When Sr2ZrRuO6 (P4/mmm) is calculated with SevenNet-0 (machine-learned potential) (remark: without LO-TO splitting), the top zone-centre optical mode is 688 1/cm.
We ran DFT (PBEsol) on MnPtAs (F-43m) (remark: without LO-TO splitting) and found that its top zone-centre optical mode is 206 1/cm.
We ran PET-OMat-S+D3(BJ) (machine-learned potential) on InGa2Al3Sb6 (Pm) (remark: without LO-TO splitting) and found that its top zone-centre optical mode is 326 1/cm.
We ran r2SCAN meta-GGA on CuPt-ordered GaAlAs2 (R3m) (at 1.5 GPa) (remark: without LO-TO splitting) and found that its top zone-centre optical mode is 372 1/cm.
When AlGaSe2Te (R3m) is calculated with PBE+D3(BJ) (remark: without LO-TO splitting), the top zone-centre optical mode is 338 1/cm.
When hcp Pd (P63/mmc) is calculated with DFT (PBEsol) (remark: without LO-TO splitting), the top zone-centre optical mode is 224 1/cm.
We ran rVV10 on ReNa2Cl6 (R-3) (on the lattice of ReAg2Cl6) (remark: without LO-TO splitting) and found that its top zone-centre optical mode is 338 1/cm.
When NaNdS2 (R-3m) (+1% biaxial strain in the (0001) plane) is calculated with DFT (PBE) (remark: without LO-TO splitting), the top zone-centre optical mode is 239 1/cm.
When MnPt2Co (P3m1) is calculated with PET-OMat-S (machine-learned potential) (remark: not the ground state; without LO-TO splitting), the top zone-centre optical mode is 255 1/cm.
We ran PET-OMAD-S (machine-learned potential) on BAl2N2As (I-4m2) (remark: without LO-TO splitting) and found that its top zone-centre optical mode is 886 1/cm.
We ran DFT (PBEsol) on AlB2-type HfB2 (P6/mmm) (+3% uniaxial strain along [0001]) (remark: without LO-TO splitting) and found that its top zone-centre optical mode is 846 1/cm.
When a 2D sheet of Bi2Te2Se (+1.6% biaxial strain in its plane) is calculated with PET-MAD-S 1.6 (machine-learned potential) (remark: without LO-TO splitting), the top zone-centre optical mode is 162 1/cm.
When a sheet of MoSe2 (on the lattice of MoS2) is calculated with DFT (PBEsol) (remark: without LO-TO splitting), the top zone-centre optical mode is 363 1/cm.
We ran PET-OMat-S (machine-learned potential) on CaCdFe4O8 (R3m) (remark: without LO-TO splitting) and found that its top zone-centre optical mode is 642 1/cm.
We ran MACE-MPA-0 (machine-learned potential) on KLiH2Se2 (P-4m2) (remark: without LO-TO splitting) and found that its top zone-centre optical mode is 2248 1/cm.
We ran MEAM (force field) on MnFe2Co2Ni7 (Pmmm) (remark: without LO-TO splitting) and found that its top zone-centre optical mode is 301 1/cm.
We ran r2SCAN meta-GGA on rutile-type iridium dioxide (-3% uniaxial strain along [110], other dimensions held) (remark: without LO-TO splitting) and found that its top zone-centre optical mode is 837 1/cm. In experiments on unstrained IrO2 (rutile, P42/mnm), the highest zone-centre phonon is 752 cm⁻¹ (Raman scattering).
We ran MACE-MPA-0 (machine-learned potential) on Al4HfZrC5 (R3m) (remark: without LO-TO splitting) and found that its top zone-centre optical mode is 698 1/cm.
When a 2D sheet of bismuth(III) telluride is calculated with PBE+D3(BJ) (remark: without LO-TO splitting), the top zone-centre optical mode is 148 1/cm.
When Zn4As2S (P4/mmm) is calculated with PET-OMat-S (machine-learned potential) (remark: without LO-TO splitting), the top zone-centre optical mode is 231 1/cm.
We ran non-SCC DFTB (tight binding) on w-BN (P63mc) (+1.5% biaxial strain in the (0001) plane, other dimensions held) (remark: without LO-TO splitting) and found that its top zone-centre optical mode is 938 1/cm. Measurements on unstrained BN (hexagonal layered (h-BN), P63/mmc) find a highest zone-centre phonon of 1365 cm⁻¹ (powder, Raman spectroscopy).
We ran r2SCAN meta-GGA on 2H-cuprous aluminate (P63/mmc) (+2.4% biaxial strain in the (0001) plane, other dimensions held) (remark: without LO-TO splitting) and found that its top zone-centre optical mode is 826 1/cm. As measured, unstrained CuAlO2 (rhombohedral delafossite, R-3m) has a highest zone-centre phonon of 767.2 cm⁻¹ (Raman spectroscopy).
When δ-titanium mononitride (+1.5% biaxial strain in the (001) plane, other dimensions held) is calculated with MEAM (force field) (remark: without LO-TO splitting), the top zone-centre optical mode is 479 1/cm.
We ran DFT (PBEsol) on cubic perovskite CsHgF3 (remark: without LO-TO splitting) and found that its top zone-centre optical mode is 353 1/cm.